Computed values

Q: What does DFT-PBEsol give for silver substituting for nickel (Ag_Ni) (next to 6 Al and 7 Ni) in Ni5Al3 (space group Cmmm) (substituted fraction x = 1/20)?
A: The substitutional energy is 1.5 eV.

Q: What does rev-vdW-DF2 give for HfPdNiAl (space group P-3m1)?
A: The electronic density of states near the Fermi level (within about 0.4 eV) is 0.524 states/eV per atom.

Q: What does OFR2 give for lead substituting for molybdenum (Pb_Mo) (next to 4 Nb and 4 Ta) in ordered Ta0.25Nb0.75Mo (space group Pmmm) (substituted fraction x = 1/16) (remark: doubtful: it includes the strain energy of another functional's geometry)?
A: The substitutional energy is 1.7 eV.

Task: estimate the DFT-PBEsol result for In3Se2S2 (space group Imma) (remark: doubtful: the cell and its end members may not have kept one structure).
Answer: mixing enthalpy with respect to Fd-3m In3S4 and Fd-3m In3Se4 5.075 meV per atom

Q: What does TM give for the (010) surface of YRh2Bi2 (space group Pmmn) (4.7 Å film) (remark: doubtful)?
A: The electronic density of states near the Fermi level (within about 0.2 eV) is 0.647 states/eV per atom.

Task: estimate the r²SCAN+rVV10 result for Si substituting for O in RuO2 (space group Pa-3) (12.5% Si).
Answer: electronic density of states near the Fermi level (within about 0.4 eV) 0.716 states/eV per atom

Task: estimate the SevenNet-l3i5 (machine-learned potential) result for the (100) surface of ZrNbGa (space group P4/nmm) (5.7 Å film).
Answer: surface energy γ 1.7 J/m2

Q: What does DFT-PBEsol give for a CsCl-type AlY(110) slab (7.6 Å slab)?
A: The electronic density of states near the Fermi level (within about 0.2 eV) is 1.099 states/eV per atom.

Task: estimate the DFT-r2SCAN result for a neutral platinum vacancy (V_Pt) (site 2 of 3) in Pt5Pd3 (space group P4/mmm) (32-atom supercell).
Answer: electronic density of states near the Fermi level (within about 0.4 eV) 1.446 states/eV per atom

Q: What does DFT-HSE06 give for V substituting for Ta (site 2 of 4) in Ta4WC2N3 (space group P3m1) (1 in 16) (remark: doubtful: it includes the strain energy of another functional's geometry)?
A: The substitutional energy is 0.3 eV.

Task: estimate the PBEsol+DMFT result for a titanium orthosilicate(100) slab (space group P-421m) (8.7 Å slab).
Answer: max. long-lived d moment (PM state) 0.026 Bohr magnetons and largest instantaneous d-shell moment m_inst 1.183 Bohr magnetons

Task: estimate the DFT-r2SCAN result for bismuth substituting for silicon (Bi_Si) in Cr3Si-type Nb3Si (25% Bi-doped).
Answer: electronic density of states near the Fermi level (within about 0.4 eV) 0.965 states/eV per atom

Task: estimate the DFT-HSE06 result for an elemental silicon(001) slab (space group C2/m) (d_slab = 12.5 Å, hydrogen termination).
Answer: computed bandgap energy 1.2 eV
Experimentally, bulk Si (adamantine, Fd-3m) has a band gap of 1.12 eV (300 K).

Q: What does DFT-HSE06 give for cadmium substituting for copper (Cd_Cu) (site 2 of 2) in Tl3Cu3Ta2S8 (space group P1) (substituted fraction x = 1/6)?
A: The computed maximum gap around the Fermi energy is 1.496 eV, the computed occupied-unoccupied gap is 0.664 eV, the total spin magnetic moment of the cell is 1 Bohr magnetons and the highest spin moment of any atom is 0.123 Bohr magnetons.

Q: What does DFT-PBEsol give for CaB2C2 (space group I4/mcm)?
A: The K0 is 142 GPa.

Q: What does DFT-r2SCAN give for Hf3RuCu2 (space group P4/mmm)?
A: The unit-cell edge length a is 3.224 Å, the unit-cell parameter c is 9.639 Å, the ρ is 12.65 g cm⁻³, the average nearest-neighbour interatomic distance is 2.782 Å and the shortest interatomic distance is 2.777 Å.

Task: estimate the HISS result for lithium substituting for tantalum (Li_Ta) in rhombohedral Ba2BiTaO6 (substituted fraction x = 1/4).
Answer: computed maximum gap around the Fermi energy 1.519 eV, computed occupied-unoccupied gap 0.000 eV, total spin magnetic moment of the cell 2 Bohr magnetons and highest spin moment of any atom 0.240 Bohr magnetons
In experiments on Ba2BiTaO6 (R-3), the band gap is 3.2 eV (film, 40 nm, optical absorption).

Task: estimate the DFT-HSE06 result for copper substituting for tin (Cu_Sn) in SnHg3S4 (space group I-42m) (substituted fraction x = 1/4) (remark: doubtful: it includes the strain energy of another functional's geometry).
Answer: substitutional energy -0.6 eV

Q: What does DFT-r2SCAN give for a (110)-oriented slab of WIr2Al (thickness t ≈ 10 Å)?
A: The electron work function is 4.8 eV.

Task: estimate the DFT-r2SCAN result for an Ag3CuAl2(110) slab (space group P4mm) (8.6 Å slab).
Answer: electron work function 4.4 eV

Task: estimate the DFT-PBEsol result for the (11-20) surface of KHoS2 (space group R-3m) (4.0 Å film) (remark: not the ground state).
Answer: net spin moment 1.0 Bohr magnetons per atom

Task: estimate the SCAN+rVV10 result for a perovskite erbium orthochromite(100) slab (5.5 Å slab).
Answer: E_vac − E_VBM 4.4 eV

Task: estimate the AM05 result for Sr2CoMoO6 (space group I4/m) (remark: not the ground state).
Answer: electronic density of states near the Fermi level (within about 0.4 eV) 0.336 states/eV per atom, electron spin polarization in an energy window around EF -79.52 % and highest spin moment of any atom 2.584 Bohr magnetons

Q: What does r²SCAN+D3(BJ) give for TaNb2Ge6 (space group C222)?
A: The electronic density of states near the Fermi level (within about 0.2 eV) is 0.389 states/eV per atom.